formula	space group	theory	result	observed
BAl2PAs2	P3m1	PET-OMat-S (machine-learned potential)	second-order elastic constant C44 45.98 GPa; ν_VRH 0.248; empirical Vickers hardness estimate 7.647 GPa; aggregate compressional wave velocity V_P 6.588 km s⁻¹; transverse sound velocity v_t of the polycrystalline aggregate 3.811 km s⁻¹; elastic-constant Debye temperature T_D 468.0 K	-
MoSb	P-6m2	PET-OMAD-S (machine-learned potential)	second-order elastic constant C44 141.9 GPa; ν_VRH 0.288; aggregate compressional wave velocity V_P 5.112 km s⁻¹; transverse sound velocity v_t of the polycrystalline aggregate 2.791 km s⁻¹; elastic-constant Debye temperature T_D 346.7 K	-
WVGe4	P4/mmm	MACE-MPA-0 (machine-learned potential)	second-order elastic constant C44 101.9 GPa; ν_VRH 0.191; aggregate compressional wave velocity V_P 5.362 km s⁻¹; transverse sound velocity v_t of the polycrystalline aggregate 3.314 km s⁻¹; elastic-constant Debye temperature T_D 439.8 K	-
zinc-blende GaP	F-43m	PBEsol	second-order elastic constant C44 67.36 GPa; ν_VRH 0.242; empirical Vickers hardness estimate 8.008 GPa; aggregate compressional wave velocity V_P 6.119 km s⁻¹; transverse sound velocity v_t of the polycrystalline aggregate 3.571 km s⁻¹; elastic-constant Debye temperature T_D 433.6 K	C44 70 GPa, Poisson's ratio 0.31 (single crystal), Knoop hardness 9 GPa, longitudinal speed of sound 6.32 km/s (298 K), transverse speed of sound 3.75 km/s, Debye temperature 450 K (zincblende)
RhRu	P-3m1	PET-OMAD-S (machine-learned potential)	second-order elastic constant C44 134.6 GPa; ν_VRH 0.278; aggregate compressional wave velocity V_P 6.429 km s⁻¹; transverse sound velocity v_t of the polycrystalline aggregate 3.564 km s⁻¹; elastic-constant Debye temperature T_D 497.8 K	-
ordered Sc0.5Al0.5N	R-3m	PET-OMAD-S (machine-learned potential)	second-order elastic constant C44 129.4 GPa; ν_VRH 0.232; aggregate compressional wave velocity V_P 9.950 km s⁻¹; transverse sound velocity v_t of the polycrystalline aggregate 5.881 km s⁻¹; elastic-constant Debye temperature T_D 908.6 K	-
InB2P2As	P3m1	PET-OMat-S (machine-learned potential)	second-order elastic constant C44 51.87 GPa; ν_VRH 0.271; empirical Vickers hardness estimate 7.733 GPa; aggregate compressional wave velocity V_P 5.960 km s⁻¹; transverse sound velocity v_t of the polycrystalline aggregate 3.342 km s⁻¹; elastic-constant Debye temperature T_D 435.0 K	-
layered CoLiO2	-	PET-OMAD-S (machine-learned potential)	second-order elastic constant C44 50.83 GPa; ν_VRH 0.259; aggregate compressional wave velocity V_P 7.303 km s⁻¹; transverse sound velocity v_t of the polycrystalline aggregate 4.166 km s⁻¹; elastic-constant Debye temperature T_D 692.4 K	Poisson's ratio 0.24 (pulse-echo ultrasound), longitudinal speed of sound 6.961 km/s (polycrystal, 95% dense, ultrasonic pulse-echo), transverse speed of sound 4.088 km/s (polycrystal, 95% dense, ultrasonic pulse-echo)